DFT results

Calculations on the (110) surface of TiMoGe2Si2 (F222) (8.4 Å film) with r2SCAN yield a work function Φ of 4.3 eV.

Calculations on As_Ge (next to 3 Ge and 1 Si) in GeSi2 (P3m1) (1 out of 12) with LDA yield a lattice parameter along the a axis of 3.862 angstrom, a unit-cell parameter c of 19.09 angstrom, an avg. dopant–NN distance (4 neighbors) of 2.434 angstrom and a relative change in mean atomic volume of 0.214 %.

With MS2, we obtain for a nanosheet of ordered InSe0.5S0.5 (P63mc) (number of layers: 3) (remark: doubtful) a valence band maximum below the vacuum level of 5.7 eV.

Measurements on Si3N4 (P63/m) find a formation enthalpy of -828 kJ/mol, or -1.226 eV/atom (powder, 298.15 K, fluorine combustion calorimetry). With LDA, we obtain for beta-silicon nitride (P63/m) an enthalpy of formation of -1.6 eV atom⁻¹.

Experiment gives WS2 (R3m) an ionisation energy of 5.74 eV (film, 1 layer). Calculations on a nanosheet of 3R-tungsten disulphide (number of layers: 3) with PBEsol (remark: doubtful) yield a valence band maximum below the vacuum level of 5.3 eV.

Calculations on rhombohedral bismuth (11-20) (R-3m) (slab thickness = 6.9 Å) with PBE yield an average nearest-neighbor distance of 2.959 angstrom, a film thickness measured between the outermost atomic centers of 4.309 angstrom and a separation of the closest pair of atoms of 2.864 angstrom.

Calculations on neutral V_N (next to 3 Al and 1 Ga) in YGaAl2N4 (P3m1) (pure-element reservoirs, 32-atom supercell) with revPBE (remark: doubtful: it includes the strain energy of another functional's geometry) yield a formation energy E_f of 4.8 eV.

With PBE+D3(BJ), we obtain for a sheet of TiAsCl (P3m1) (2 layers) (remark: doubtful) a valence band maximum below the vacuum level of 4.9 eV.

Calculations on ordered Hg0.4Zn0.6S0.8Se0.2 (R3m) with PBE yield a m_h* (harmonic average over directions) of 0.282 m0.

Calculations on MnP-type iridium monosilicide (100) (Pnma) (slab thickness = 8.3 Å) with PBE (remark: doubtful: it includes the strain energy of another functional's geometry) yield a surface formation energy of 2.6 J m⁻².

With PBE, we obtain for the (11-20) surface of 15R-ZnS (R3m) (5.8 Å film) an average nearest-neighbor distance of 2.293 angstrom, a film thickness measured between the outermost atomic centers of 4.113 angstrom and a separation of the closest pair of atoms of 2.261 angstrom.

Calculations on MoSSe (P63mc) with LDA yield a m_h* (harmonic average over directions) of 0.773 m0.

With PBEsol, we obtain for the (010) surface of WMo2 (Cmmm) (6.6 Å film) (remark: doubtful: it includes the strain energy of another functional's geometry) a surface formation energy of 3.5 J m⁻².

With PET-OMat-S (machine-learned potential), we obtain for MnCo3 (P4/mmm) a lowest zone-center optical phonon frequency (negative if imaginary) of 190.2 cm⁻¹.

Calculations on Ta substituting for Zr in HfZrMo4 (F-43m) (1 in 4) with optB88-vdW (remark: doubtful: it includes the strain energy of another functional's geometry) yield an energy of substitution of 0.6 eV.

With optB88-vdW, we obtain for TiTaCAl (11-20) (R3m) (slab thickness = 9.2 Å) a calculated bandgap energy of 0.0 eV.